{"compound": "zinc iron nickel oxide ZnFeNiO₄", "space_group": "Imma", "method": "PBEsol", "remark": "doubtful: it includes the strain energy of another functional's geometry", "enthalpy of formation [eV/atom]": -1.24}
{"compound": "strontium silver cadmium oxide SrAg₄CdO₄", "space_group": "C2", "method": "MACE-MPA-0 (machine-learned potential)", "K_0 [GPa]": 33}
{"compound": "Cr-Mn-Pt compound Cr₃Mn₃Pt₂", "space_group": "P-6m2", "method": "MACE-MPA-0 (machine-learned potential)", "K_0 [GPa]": 97}
{"compound": "cobalt nickel titanium oxide CoNiTi₂O₆", "space_group": "R3", "system": "+0.5% uniaxial strain along [0001]", "method": "MACE-MPA-0 (machine-learned potential)", "elastic strain energy [meV atom⁻¹]": 0.168, "σ_uniaxial (tensile > 0) [GPa]": 1.041}
{"compound": "W-Pt-Pd compound W₆PtPd", "space_group": "P4/mmm", "method": "PBEsol", "average volume per atom [A^3/atom]": 15.4}
{"compound": "CuAl2-type AgIn₂", "system": "+0.8% biaxial strain in the (001) plane", "method": "PET-OMAD-S (machine-learned potential)", "average volume per atom [A^3/atom]": 21.9, "experiment": "unstrained AgIn2 (I4/mcm): volume 22.17 Å³/atom (diffraction)"}
{"compound": "Ta-W-Co-Cu compound TaWCo₃Cu", "space_group": "R3m", "method": "LDA", "average volume per atom [A^3/atom]": 11.9}
{"compound": "cubic perovskite TlNiF3", "space_group": "Pm-3m", "method": "PBE", "average volume per atom [A^3/atom]": 14.2}
{"compound": "ordered ZrSn₀.₅Ge₀.₅O₄", "space_group": "Cmm2", "method": "PBEsol", "calculated smallest direct gap [eV]": 2.492}
{"compound": "lead silicide PbSi₂", "space_group": "Cm", "method": "PBE", "mean distance d_avg of the 4 nearest atoms from the Pb site [Å]": 2.803}
{"compound": "thallium aluminum arsenide TlAlAs₂", "space_group": "P4/mmm", "system": "at 1.5 GPa", "method": "PET-MAD-S 1.6 (machine-learned potential)", "frequency of the lowest Γ-point optical mode (negative values denote imaginary frequencies) [cm-1]": 36.86}
{"compound": "molybdenum cobalt nickel silicide Mo₂CoNiSi₂", "space_group": "R-3m", "system": "+2% biaxial strain in the (0001) plane", "method": "MACE-MPA-0 (machine-learned potential)", "remark": "doubtful: it relaxed to a cell whose proportions differ from the given one's by over 8%", "elastic strain energy [meV atom⁻¹]": 4.059, "half-trace of the in-plane stress tensor (compression negative) [GPa]": 2.300}
{"compound": "Fe-Co compound FeCo₃", "space_group": "Pmm2", "system": "+1% biaxial strain in the (001) plane, other dimensions held", "method": "TPSS", "net magnetization [μ_B/atom]": 1.82}
{"compound": "potassium lanthanum titanium oxide KLaTi₂O₆", "space_group": "P4/mmm", "system": "+1.2% biaxial strain in the (001) plane", "method": "PET-OMat-S+D3(BJ) (machine-learned potential)", "average volume per atom [A^3/atom]": 12.2}
{"compound": "ordered Mg₀.₅Zn₀.₅S₀.₅Se₀.₅", "space_group": "P3m1", "system": "-1.2% biaxial strain in the (0001) plane", "method": "PBEsol", "frequency of the lowest Γ-point optical mode (negative values denote imaginary frequencies) [cm-1]": 66.76, "mean electronic dielectric constant ε_∞": 5.523, "isotropically averaged refractive index n(λ → ∞)": 2.350}
{"compound": "tetragonal perovskite SRO", "space_group": "I4/mcm", "system": "-2.4% biaxial strain in the (001) plane", "method": "PBE", "(001) out-of-plane strain [%]": 2.241}
{"compound": "Co3Cu3Sn2", "space_group": "Amm2", "system": "-4.5% biaxial strain in the (001) plane, other dimensions held", "method": "SevenNet-l3i5 (machine-learned potential)", "elastic strain energy [meV atom⁻¹]": 57.81, "half-trace of the in-plane stress tensor (compression negative) [GPa]": -17.00}
{"compound": "L10 FeNi", "method": "LDA", "density of electronic states g(E) within roughly 0.2 eV on either side of the Fermi level [states/eV per atom]": 0.680, "avg. Fermi velocity v_F [10⁵ m/s]": 4.145, "near-E_F spin polarization [%]": -22.68, "highest spin magnetic moment among all atomic sites [Bohr magnetons]": 2.425, "experiment": "Fe0.5Ni0.5 (alloy, Fm-3m): ordered moment 2.54 μB (single crystal, for Fe, 300 K, disordered, neutron scattering)"}
{"compound": "Sr₂HfGeO₆", "space_group": "Fm-3m", "system": "at 5 GPa", "method": "MACE-MPA-0 (machine-learned potential)", "average volume per atom [A^3/atom]": 12.3}
{"compound": "TiNb₃C₂N₂", "space_group": "P-6m2", "method": "PBE", "length of lattice vector a [Å]": 3.039, "c [Å]": 10.73, "theoretical density [g cm⁻³]": 7.327, "average nearest-neighbour interatomic distance [Å]": 2.187}
{"compound": "strontium titanium tin oxide Sr₂TiSnO₆", "space_group": "Fm-3m", "system": "+1% biaxial strain in the (001) plane", "method": "SevenNet-l3i5 (machine-learned potential)", "average volume per atom [A^3/atom]": 13.2}
{"compound": "Sb2Te", "space_group": "Cmce", "system": "at 6 GPa", "method": "PBEsol", "length of lattice vector a [Å]": 4.338, "cell length b [Å]": 12.90, "c [Å]": 11.26, "theoretical density [g cm⁻³]": 7.824, "average nearest-neighbour interatomic distance [Å]": 2.856}
{"compound": "germanium(IV) sulfide (GeS₂)", "space_group": "P4₂/nmc", "method": "PBE+D3(BJ)", "average volume per atom [A^3/atom]": 21.9, "experiment": "GeS2 (I-42d): volume 22.88 Å³/atom (diffraction)"}
{"compound": "scandium mononitride (ScN)", "space_group": "Fm-3m", "system": "on the lattice of TiN", "method": "LDA", "density of electronic states g(E) within roughly 0.2 eV on either side of the Fermi level [states/eV per atom]": 0.046}